DFT results

HSE06 run on monoclinic AlAsGa3N3 (space group Pm, No. 6), biaxially strained by +1.2% in the (001) plane finished: volume = 14 Å3/atom
PBEsol run on Zr4PdAu (space group I422) finished: volume = 20 Å3/atom
r²SCAN+rVV10 run on hexagonal zinc telluride (space group P6_3mc, No. 186) finished: volume = 28 Å3/atom; vs experiment: volume 27.59 Å³/atom (diffraction)
r2SCAN run on tetragonal Ba4PbTe5 (space group I4/mmm, No. 139) finished: volume = 42 Å3/atom